Computed values

## AuCu2Sn in Ama2
DFT (PBEsol) results
mean atomic volume: 15.7 A^3/atom

## Ge2NiPd2Ru in P-4m2
DFT (PBE) results
formation energy from the elements: -0.30 eV atom⁻¹

## Sc2PCl2I, sheet, +3% biaxial strain in its plane
DFT (PBEsol) results
E_strained − E_unstrained: 7.852 meV/atom
mean in-plane 2D stress (positive = tensile): 2.087 N/m

## chalcopyrite CuInSe2 in I-42d
PET-OMat-S+D3(BJ) (machine-learned potential) results
mean atomic volume: 24.3 A^3/atom
expt.: volume 24.29 Å³/atom (diffraction)

## Bi2GeSb2Te7 in P3m1
rVV10 results
remark: doubtful: it includes the strain energy of another functional's geometry
formation energy from the elements: -0.15 eV atom⁻¹

## In2GaPAs2 in P3m1, +1% uniaxial strain along [0001]
DFT (PBEsol) results
frequency of the lowest Γ-point optical mode (negative values denote imaginary frequencies): 45.83 cm⁻¹

## Al3AsP2 in Pmm2, under +2.4% shear between [001] and [100]
DFT (PBE) results
conduction-band effective mass: 0.31 m_0

## GaNi3 in Pm-3m
DFT (PBEsol) results
mean atomic volume: 11.1 A^3/atom

## BeSTeZn in Cm, -0.8% equibiaxial strain in (001)
HSE06@PBE results
computed bandgap energy: 2.40 eV

## CHf3N2 in C2/m, C2/m configuration, 39% heteroatomic pairs
SCAN results
average DOS within approximately ±0.4 eV of the Fermi level: 0.237 states/eV per atom

## Co3NiSiGe in Pm, +1.5% biaxial strain in the (010) plane
DFT (PBE) results
distance from Si to its farthest first-shell neighbor: 2.765 Å
strain along the (010) plane normal: -1.329 %

## molybdenum(IV) telluride in Pa-3
LDA (VWN) results
remark: doubtful: it includes the strain energy of another functional's geometry
energy per atom referenced to the P21/m structure: 410.4 meV/atom

## ordered GaP0.375As0.625 in P2
r2SCAN meta-GGA results
computed minimum vertical band gap: 1.436 eV

## NiSe in P63mc
DFT-LDA results
remark: doubtful: it includes the strain energy of another functional's geometry
energy per atom referenced to the R3m structure: 170.2 meV/atom

## CoIrSi4 in P4/mmm
SevenNet-l3i5 (machine-learned potential) results
remark: doubtful: it relaxed to a cell whose proportions differ from the given one's by over 8%
compression modulus: 160 GPa

## Ge3Pb in P3m1
revPBE+D3(BJ) results
mean atomic volume: 27.6 A^3/atom